Computed values

AlCdRbTe$_3$ (C2/c, No. 15); HSE06 hybrid DFT; calculated minimum direct band gap 2.52 eV; crystal density 4.50 g cm⁻³
W$_3$TaLiN$_6$ (P6$_3$22, No. 182); r2SCAN meta-GGA; calculated minimum direct band gap 0.40 eV
HfGeTe$_4$ (P2$_1$/m, No. 11); HSE06 hybrid DFT; calculated minimum direct band gap 1.07 eV
Sn$_6$HfS$_8$ (Fm$\bar{3}$m, No. 225); HSE06 hybrid DFT; calculated minimum direct band gap 0.64 eV; calculated E$_{gap}$ with SO coupling 0.57 eV
WO$_5$Se (P2$_1$/m, No. 11); HSE06 hybrid DFT; calculated minimum direct band gap 4.07 eV
ScSmO$_3$ (Pnma, No. 62); r2SCAN meta-GGA (remark: 4f levels left out); calculated minimum direct band gap 4.99 eV [expt.: ScSmO3 (Pnma): optical gap = 5.55 eV (from extrapolating the direct absorption edge, at an unstated temperature, by spectroscopic ellipsometry, on a film)]
γ-MoBi$_2$O$_6$; r²SCANh; calculated minimum direct band gap 3.21 eV; crystal density 8.10 g cm⁻³; ΔE vs. competing phases -18 meV per atom [expt.: density = 8.26 g/cm³ (γ, koechlinite, pycnometry)]
BaSeO$_3$ (R3m, No. 160); r2SCAN meta-GGA; calculated minimum direct band gap 3.22 eV
SnTiRa$_2$O$_6$ (Fm$\bar{3}$m, No. 225); HSE06 hybrid DFT; calculated minimum direct band gap 4.29 eV; crystal density 8.63 g cm⁻³; ΔE vs. competing phases 12 meV per atom
SiO$_2$ (C2/m, No. 12); HSE06 hybrid DFT; calculated minimum direct band gap 7.35 eV [expt.: SiO2 (P42/mnm): optical gap = 8.75 eV (single crystal, 290 K, optical absorption threshold)]
DyBiO2Cl2 (Pmma); HSE06 hybrid DFT (remark: 4f levels left out); calculated minimum direct band gap 5.42 eV
MgLi$_2$F$_4$ (R$\bar{3}$m, No. 166); HSE06 hybrid DFT; calculated minimum direct band gap 8.26 eV
InO (I4/mmm, No. 139); HSE06 hybrid DFT; calculated minimum direct band gap 1.64 eV
Ni$_7$O$_8$ (Fm$\bar{3}$m, No. 225); r²SCAN+U; calculated minimum direct band gap 1.91 eV
Nb$_2$PbO$_6$ (Pbcn, No. 60); HSE06 hybrid DFT; calculated minimum direct band gap 4.29 eV
LuBO$_3$ (Cmcm, No. 63); HSE06 hybrid DFT; calculated minimum direct band gap 7.34 eV
Ag$_2$GeTe$_3$ (Cmc2$_1$, No. 36); r²SCANh; calculated minimum direct band gap 0.77 eV; crystal density 5.94 g cm⁻³; ΔE vs. competing phases -9 meV per atom
MoTe$_2$ (P6$_3$/mmc, No. 194); HSE06+D3; calculated minimum direct band gap 1.64 eV; crystal density 8.25 g cm⁻³; ΔE vs. competing phases 29 meV per atom [expt.: smallest direct gap = 1.06 eV (spectroscopic ellipsometry), density = 7.7 g/cm³ (hexagonal, 298 K)]
Au$_2$BaS$_2$ (I4$_1$/amd, No. 141); HSE06 hybrid DFT; calculated minimum direct band gap 2.49 eV [expt.: band gap = 2.49 eV]
Mg2BN2Cl (P63/mmc); HSE06 hybrid DFT; calculated minimum direct band gap 4.36 eV; crystal density 2.53 g cm⁻³; ΔE vs. competing phases 32 meV per atom [expt.: Mg2BN2Cl (orthorhombic): density = 2.385 g/cm³ (powder, X-ray density)]
Al2HfO5 (Cmcm); HSE06 hybrid DFT; calculated minimum direct band gap 6.82 eV
Ti$_4$MgO$_9$ (P$\bar{1}$, No. 2); HSE06 hybrid DFT; calculated minimum direct band gap 4.11 eV; crystal density 4.13 g cm⁻³; ΔE vs. competing phases 43 meV per atom
PdB$_5$P$_7$O$_{26}$ (P2, No. 3); HSE06 hybrid DFT; calculated minimum direct band gap 3.58 eV
Si$_6$AsH$_3$ (Cmc2$_1$, No. 36); HSEsol; calculated minimum direct band gap 1.64 eV; calculated E$_{gap}$ with SO coupling 1.52 eV; crystal density 2.44 g cm⁻³; ΔE vs. competing phases 90 meV per atom